Simulation summary

K2Hg3Pb2S8 (C2); rev-vdW-DF2 (remark: doubtful: it includes the strain energy of another functional's geometry); formation enthalpy -0.44 eV per atom
ZrPbS (P4/nmm), at 0.5 GPa; DFT (PBE) (remark: doubtful); electronic density of states at the Fermi level N(EF) 0.379 states/eV per atom
Na6SnWO8 (P2), -1.2% biaxial strain in the (001) plane; DFT (r2SCAN); calculated smallest direct gap 3.118 eV
CoZn (P6/mmm), no spin; DFT (PBEsol) (remark: doubtful); N(E) within ~0.4 eV of EF 1.441 states/eV per atom
BaSn2PAs (P4mm); DFT (PBEsol); average volume per atom 33.1 Å3/atom
ordered Zr0.25Hf0.75N (R-3m); SevenNet-l3i5 (machine-learned potential) (remark: without LO-TO splitting); highest optical phonon frequency at Γ 474 cm-1
ordered W0.5Mo0.5N (P3m1), +1.2% biaxial strain in the (0001) plane; DFT (PBE); average volume per atom 12.0 Å3/atom
LuGaO3 (P3m1), -2.4% biaxial strain in the (0001) plane; DFT (PBEsol); calculated density 8.175 g cm⁻³; distance from gallium to the closest atom in its first coordination shell 1.834 angstrom; longest Ga–neighbour distance in the first coordination sphere 1.905 angstrom; lattice strain Δd/d0 of the (0001) planes 4.590 % [measured: unstrained LuGaO3 (phase not stated): density 8.8 g/cm³]
cubic silicon nitride; PBE+D3; average volume per atom 8.4 Å3/atom [measured: Si3N4 (P63/m): volume 10.40 Å³/atom (295 K, diffraction)]
ordered Ta0.5Nb0.5N (Imm2); HSE06@PBE; calculated smallest direct gap 1.229 eV
spinel sodium tungstate, -4.5% uniaxial strain along [111], other dimensions held; DFT (r2SCAN) (remark: doubtful); hole effective mass mh* harmonically averaged over directions 3.226 mₑ
WMoS2Te2, 2D form, +1% biaxial strain in its plane; HSE06@PBE; calculated electronic band gap 1.54 eV
Zr3NbTi4Si8 (Pmm2), +1.6% biaxial strain in the (001) plane; DFT (PBE); longest Zr–neighbour distance in the first coordination sphere 3.097 angstrom; lattice strain Δd/d0 of the (001) planes -2.078 %
Heusler LuCu2In, +1.5% shear strain between [110] and [001]; DFT (PBEsol); N(E) within ~0.2 eV of EF 0.329 states/eV per atom; Fermi velocity averaged over the Fermi surface 7.193 10⁵ m/s; strain-induced change in total energy 0.664 meV/atom; σ_shear 0.898 GPa
Li2TaNbO6 (R-3), +3.6% biaxial strain in the (0001) plane; MACE-MPA-0 (machine-learned potential); average volume per atom 11.5 Å3/atom
YInN2 (P4/mmm); DFT (LDA); average volume per atom 13.3 Å3/atom
Ag2Li3Cl4Br (R3m); DFT (PBEsol); average volume per atom 23.3 Å3/atom
C5SiN8 (I-4); DFT (PBEsol) (remark: doubtful); formation enthalpy 0.38 eV per atom
CsLiClBr (R3m), at 1.5 GPa; DFT (PBE); average volume per atom 28.7 Å3/atom
Pb3Sn2TiO9 (Pm), +1.6% biaxial strain in the (001) plane, other dimensions held; HSE03; calculated smallest direct gap 2.742 eV
ordered ZnSe0.5Te0.5 (R3m), +2.4% biaxial strain in the (0001) plane; DFT (PBEsol); lattice parameter along the a axis 4.240 angstrom; cell length c 79.82 angstrom; calculated density 5.408 g cm⁻³; average nearest-neighbor distance 2.518 angstrom; distance from tellurium to the closest atom in its first coordination shell 2.611 angstrom; longest Te–neighbour distance in the first coordination sphere 2.631 angstrom
LuFe2Si3 (I4/mmm); DFT (PBE); average volume per atom 14.9 Å3/atom
SrHfS3 (P3m1); DFT (LDA); average volume per atom 21.9 Å3/atom
AgCuNiSn (R3m); DFT (PBEsol); N(E) within ~0.2 eV of EF 0.418 states/eV per atom
rock salt indium antimonide, -1% uniaxial strain along [111]; DFT (PBEsol); lowest Γ-point phonon frequency excluding acoustic modes (imaginary reported as negative) 108.2 cm-1
CaCu5 (P6/mmm); DFT (LDA); formation enthalpy -0.09 eV per atom
ordered MnSe0.5Te0.5 (P-6m2); revPBE (remark: doubtful); N(E) within ~0.2 eV of EF 0.065 states/eV per atom
Na2AlBC2 (P-6m2), at 6 GPa; PET-MAD-S 1.6 (machine-learned potential); average volume per atom 11.6 Å3/atom
RuAsP (Pmn2_1); DFT (PBEsol); Debye temperature from elastic constants 551.0 K
ordered CrP0.5As0.5 (Pmn2_1), +2% uniaxial strain along [010]; DFT (PBE); longest P–neighbour distance in the first coordination sphere 2.806 angstrom; average transverse strain -0.521 %
L12 NbCo3; DFT (PBEsol); incompressibility 262 GPa
BaSrPd4Sb4 (C2/m); PET-OMAD-S (machine-learned potential); arithmetic mean of the Voigt and Reuss shear moduli 22.23 GPa; VRH Young's modulus 60.48 GPa